Simulation summary

Within rev-vdW-DF2, rock-salt SiC in Fm-3m is found to have an average volume per atom of 8.3 Å3/atom. Experiment gives SiC (R3m) a volume of 10.36 Å³/atom (diffraction).

Within MACE-MPA-0 (machine-learned potential), GeO₈Si₂W in P3 (remark: without LO-TO splitting) is found to have a highest-frequency Γ mode without LO–TO splitting of 1056 cm-1.

Within PBE+D3(BJ), cubic Ge₂In₂O₇ (+1% biaxial strain in the (110) plane) is found to have a computed smallest valence-to-conduction band gap at the same k-point of 1.389 eV. As measured, unstrained Ge2In2O7 (C2/m) has a band gap of 4.43 eV.

GeMg₂O₆Sn in R3 was studied in PBE, where its electron effective mass m* equals 0.31 mₑ.

Within GFN1-xTB (tight binding), NbTi3C4 in Pmmm (+2.4% biaxial strain in the (001) plane) is found to have an average volume per atom of 9.6 Å3/atom.

La₂O₆RuSc in P4/mmm was studied in PBEsol, where its DOS near E_F (about ±0.2 eV) equals 0.336 states/eV per atom.

Within optB88-vdW, SnGe3S4 in Pm is found to have a K_0 of 25 GPa.

LaNbO₆Pb₂ in Pmm2 was studied in LDA, where its computed VBM–CBM gap equals 1.82 eV.

InAlPAs in Pmm2 was studied in PBEsol, where its average volume per atom equals 24.0 Å3/atom.

PtCu2 in I4/mmm was studied in PBEsol, where its E_form equals -0.11 eV/atom.

ordered Hf₀.₅Ti₀.₅O₂ in C2/m (+1.6% biaxial strain in the (001) plane, other dimensions held) was studied in PBEsol, where its computed smallest valence-to-conduction band gap at the same k-point equals 2.897 eV.

Within LDA, BaLa₂O₆Ti in R32 (at 8 GPa) is found to have a computed VBM–CBM gap of 2.10 eV.

Within SevenNet-0+D3(BJ) (machine-learned potential), ScB5N6 in Amm2 is found to have an E_form of -0.95 eV/atom.

C14 Os₂Y (-1.5% biaxial strain in the (0001) plane) was studied in r2SCAN, where its length of lattice vector a equals 5.188 angstrom, its unit-cell parameter c equals 9.070 angstrom, its density equals 14.74 g/cm^3, its mean nearest-neighbor separation equals 2.742 angstrom, its minimum distance from Os to its nearest neighbors equals 2.534 angstrom and its longest Os–neighbour distance in the first coordination sphere equals 2.737 angstrom. When unstrained Os2Y (MgZn2 type (C14), P63/mmc) is measured, a = 5.307, c = 8.786 Å.

Within LDA, SSe₂V₂ in P-3m1 (at 2 GPa) (remark: doubtful: the run may have ended in a false, metastable or unconverged electronic or spin state) is found to have a magnetic moment of 0.28 μ_B/atom.

Within PBE, CaO₆PbTi₂ in P4/mmm (at 3 GPa) is found to have a dilatation ΔV/V of -1.652 %.